Calculations on tetragonal MoRh₂Al (No. 123) with DFT (PBEsol) yield a DOS within ~0.2 eV of E_F of 0.382 states/eV per atom, a Fermi velocity averaged over the Fermi surface of 5.296 10⁵ m/s, a Hill shear modulus of 142.9 GPa, a Young's modulus (Voigt–Reuss–Hill average) of 360.6 GPa, a stiffness matrix element C11 of 478.3 GPa and a stiffness matrix element C12 of 101.8 GPa.
Calculations on tetragonal SrCo₂Sn₂ (No. 139) with DFT (r2SCAN) (remark: without LO-TO splitting) yield a highest optical phonon frequency at Γ of 247 cm-1.
Calculations on trigonal Tl₂AgIrCl₆ (No. 164) with DFT (PBEsol) yield a formation energy per atom of -0.7 eV atom⁻¹.
With DFT (r2SCAN), we obtain for tetragonal GaAl₂PAs₂ (No. 119) (ε_biax = +1.2% in the (001) plane) a calculated band gap of 1.7 eV.
Calculations on orthorhombic Mg₂GeO₄ (No. 70) with PET-OMat-S (machine-learned potential) yield an elastic-constant Debye temperature T_D of 546.4 K.
Calculations on monoclinic Ba₃Sr₃Te₂Se₄ (No. 5) with DFT (r2SCAN) yield a lowest zone-centre optic mode frequency (negative when imaginary) of 59.03 cm-1, an ε_∞ (isotropic average) of 4.953 and a directionally averaged long-wavelength refractive index of 2.225.
With hybrid DFT (HSE06), we obtain for trigonal Y₂S₃ (No. 164) a formation energy per atom of -2.2 eV atom⁻¹. In experiments on Y2S3 (P21/m), the formation enthalpy is -1180 kJ/mol (298 K).
Calculations on 2H-TaS₂ (ε_biax = -1.5% in the (0001) plane) with rev-vdW-DF2 yield an average volume per atom of 18 Å³ per atom. When unstrained TaS2 (P63/mmc) is measured, the volume is 19.18 Å³/atom (diffraction).
Calculations on tetragonal SiGe (No. 95) with hybrid DFT (HSE06) yield a calculated E_g^dir of 0.989 eV.
With DFT (r2SCAN), we obtain for rhombohedral CaHgO₂ (No. 166) an average volume per atom of 17 Å³ per atom.
Calculations on In3GaSe2S2 (Cm) (at 1.5 GPa) with HSE06+D3(BJ) yield a calculated band gap of 1.6 eV.
Calculations on Pd9In2Sn (P-3m1) with hybrid DFT (HSE06) yield a B_0 of 157 GPa.
With MS1, we obtain for hexagonal TaC₂ (No. 191) (constrained to the TaB₂ lattice) a DOS within ~0.2 eV of E_F of 0.450 states/eV per atom and a Fermi velocity averaged over the Fermi surface of 8.323 10⁵ m/s.
With DFT (PBEsol), we obtain for monoclinic Ca₂YN₂ (No. 12) an average volume per atom of 19 Å³ per atom.
With r2SCAN+SOC, we obtain for Na4PdPtH4 (Cmmm) a DOS within ~0.2 eV of E_F of 0.053 states/eV per atom.
Calculations on rhombohedral Mg₄SeTe₃ (No. 160) with N12 (remark: doubtful: it includes the strain energy of another functional's geometry) yield a formation energy per atom of -0.7 eV atom⁻¹.
Calculations on Mg4ZnGa (I422) with DFT (PBEsol) yield an average volume per atom of 20 Å³ per atom.
Calculations on tetragonal Mg₃BN₃ (No. 123) (ε_biax = -1.5% in the (001) plane) with DFT (r2SCAN) yield a lowest zone-centre optic mode frequency (negative when imaginary) of 153.3 cm-1.
With MACE-MPA-0 (machine-learned potential), we obtain for trigonal TiCr₅Se₆ (No. 162) a B_0 of 58 GPa.
With GFN1-xTB (tight binding), we obtain for β-Si3N4 (P63/m) (+3.38% shear strain between [0001] and [11-20]) a lowest zone-centre optic mode frequency (negative when imaginary) of 146.3 cm-1.
Calculations on V2Mn3Al (P4/mmm) with PET-OMat-S (machine-learned potential) (remark: without LO-TO splitting) yield a highest optical phonon frequency at Γ of 330 cm-1.
With hybrid DFT (HSE06), we obtain for HfTiRuZn (I4/mmm) an average volume per atom of 16 Å³ per atom.
With SevenNet-l3i5 (machine-learned potential), we obtain for tetragonal Rb₂TeO₂F₄ (No. 87) a stiffness matrix element C44 of 6.27 GPa, a Poisson's ratio (Voigt–Reuss–Hill average) of 0.251, a longitudinal wave speed c_L in a polycrystal of 2.231 km/s, an isotropic aggregate V_S of 1.286 km/s and an elastic-constant Debye temperature T_D of 154.7 K.
Calculations on tetragonal BiCuSeO (No. 129) (ε_biax = -1.5% in the (001) plane) with DFT (PBEsol) yield an average volume per atom of 17 Å³ per atom.